DFT results

Formula, Symmetry, Case, Theory, Remark, Result, experiment
Cd3SeTe2, I4/mmm, -, PBEsol, -, volume 25.6 Å³/atom, -
In2B2As3Sb, Fmm2, at a pressure of 0.5 GPa, HSE06, -, calculated band gap 0.00 eV, -
ordered Sn0.5Ge0.5S0.25Se0.75, I4/mmm, -, MACE-MPA-0 (machine-learned potential), -, formation energy -0.29 eV/atom, -
TiAg8, I4/mmm, -, vdW-DF-cx, -, calculated band gap 0.00 eV, -
ZnSeO4, I41/a, -, r²SCAN+D3(BJ), doubtful: two programs disagree under rev-vdW-DF2, lattice constant c 13.63 Å, -
C6H3I3, P212121, at a pressure of 3 GPa, r2SCAN, -, hole mass (harmonic mean over directions) 1.174 m_e, -
Ba5BiAsO2, Cm, lattice fixed to that of Ba5BiSbO2, HSE06, doubtful, hole mass (harmonic mean over directions) 1.487 m_e, -
Fr9Bi2Sb, Immm, -1.5% isotropic strain within the (010) plane, PET-MAD-S 1.6 (machine-learned potential), doubtful: it relaxed to a cell whose proportions differ from the given one's by over 8%, "energy relative to the unstrained cell 2.112 meV/atom; mean in-plane stress, positive in tension -0.352 GPa", -
Ti3AuIn2, P4/mmm, +3% biaxial (001) strain at constant perpendicular cell length, PBEsol, -, "density of states within about 0.2 eV of the Fermi level 0.951 states/eV per atom; energy relative to the unstrained cell 24.06 meV/atom; mean in-plane stress, positive in tension 6.984 GPa", -
SnO, Pmn21, sheared by +2.25% between the [100] and [001] axes, B3PW91, -, calculated smallest direct gap 3.227 eV, unstrained SnO (P4/nmm): smallest direct gap 2.27 eV
Cs2AgGeBr5Cl, I4mm, on the lattice of Cs2AgPbBr5Cl, HSE03, -, calculated band gap 0.00 eV, -
CoSbS, P21/c, -, PBEsol, -, volume 16.5 Å³/atom, CoSbS (Pmn21): volume 17.15 Å³/atom (diffraction)
Rb3NiH6, Fm-3m, -, PBEsol, -, volume 15.7 Å³/atom, -
AlB2-type VB2, -, -, r2SCAN, -, lattice constant a 2.987 Å; lattice constant c 3.018 Å; density 5.167 g/cm³; mean distance to the nearest neighbour 1.914 Å; shortest distance from B to its first shell of neighbours 1.725 Å; longest distance from B to its first shell of neighbours 1.725 Å, "a = 3.001, c = 3.061 Å (AlB2 type), density 5.1 g/cm³ (AlB2 type, X-ray density)"
ZrV2WN2, Pmma, -, r2SCAN, -, volume 11.8 Å³/atom, -
NaAg2AlCl6, Fm-3m, -, r2SCAN, -, formation energy -1.15 eV/atom, -
MnCoPd2Ni8, P-1, +0.8% isotropic strain within the (001) plane, HSE06, -, calculated band gap 0.00 eV, -
Fe5PtNi2, I4/mmm, -, HSE06, -, calculated band gap 0.00 eV, -
Mg2BeZn2Te5, I-4m2, -2.4% [110] uniaxial strain, HSE06, doubtful: the cell may not be fully relaxed, mean transverse strain 0.712 %, -
Cr5W4, P-3m1, lattice fixed to that of V5W4, r2SCAN, -, mean distance to the nearest neighbour 2.625 Å; mean distance from the Cr site to its 8 nearest neighbours 2.649 Å, -
VSn3Se8, P2/m, -, LDA, -, density of states within about 0.4 eV of the Fermi level 0.478 states/eV per atom; spin polarisation near the Fermi level 27.06 %; largest spin moment on one atom 0.742 μB, -
CH7Ga3O, P-1, at a pressure of 1.5 GPa, rVV10, -, volume 12.7 Å³/atom, -
FeCo4Ni8, C2/m, at a pressure of 2 GPa, PBEsol+DMFT, -, largest lasting moment of a d shell in the paramagnet 2.178 μB; largest instantaneous moment of a d shell 2.548 μB, -
Mg2Zn3S4Se, I-4m2, -, PBEsol, -, formation energy -1.00 eV/atom, -